{"compound": "CuS", "space_group": "P42/mmc", "system": "+1% uniaxial strain along [110]", "method": "PBE", "V/N [A^3/atom]": 18.4, "lab value": "unstrained CuS (P63/mmc): volume = 16.97 Å³/atom (diffraction)"}
{"compound": "LiNiO2", "space_group": "Imma", "method": "PET-OMat-S (machine-learned potential)", "V/N [A^3/atom]": 8.5}
{"compound": "MoIrCuAl6", "space_group": "I4mm, No. 107", "method": "r2SCAN", "V/N [A^3/atom]": 17.0}
{"compound": "SnGe", "space_group": "P6_3mc, No. 186", "method": "r2SCAN", "V/N [A^3/atom]": 28.6}
{"compound": "CsCl-type cesium auride", "method": "PBE", "V/N [A^3/atom]": 42.1, "lab value": "volume = 38.71 Å³/atom (diffraction)"}
{"compound": "lead diselenite (PbSe2O5)", "space_group": "P2_1/c, No. 14", "method": "PBEsol", "V/N [A^3/atom]": 15.5, "lab value": "volume = 15.58 Å³/atom (295 K, diffraction)"}
{"compound": "W2S3Se", "space_group": "P3m1", "method": "GFN1-xTB (tight binding)", "V/N [A^3/atom]": 17.4}
{"compound": "Ti2PdNiSi4", "space_group": "Pm", "method": "PET-OMat-S (machine-learned potential)", "V/N [A^3/atom]": 14.3}
{"compound": "wurtzite indium antimonide", "system": "(0001) plane strained biaxially by +2%", "method": "PET-OMAD-S (machine-learned potential)", "V/N [A^3/atom]": 35.5, "lab value": "unstrained InSb (F-43m): volume = 34.12 Å³/atom (diffraction)"}
{"compound": "Ta5Ge3", "space_group": "I4/mcm, No. 140", "method": "PET-MAD-S 1.6 (machine-learned potential)", "V/N [A^3/atom]": 16.5}
{"compound": "BaPbTi2O6", "space_group": "Pmm2, No. 25", "method": "PBEsol", "V/N [A^3/atom]": 12.6}
{"compound": "NaCl-type gadolinium monosulfide", "method": "SevenNet-0 (machine-learned potential)", "V/N [A^3/atom]": 22.0}
{"compound": "hexagonal lanthanum oxide", "space_group": "P-3m1, No. 164", "method": "SevenNet-0 (machine-learned potential)", "V/N [A^3/atom]": 16.6, "lab value": "La2O3 (Ia-3): volume = 18.62 Å³/atom (diffraction)"}
{"compound": "Li5BiO", "space_group": "F-43m, No. 216", "system": "at a pressure of 4 GPa", "method": "r2SCAN+D4", "V/N [A^3/atom]": 15.3}
{"compound": "YAlSc8Ga2N12", "space_group": "C2/m, No. 12", "method": "r2SCAN", "V/N [A^3/atom]": 11.1}
{"compound": "Ga2AlAs2Sb", "space_group": "P3m1, No. 156", "method": "PBE+D3(BJ)", "V/N [A^3/atom]": 24.9}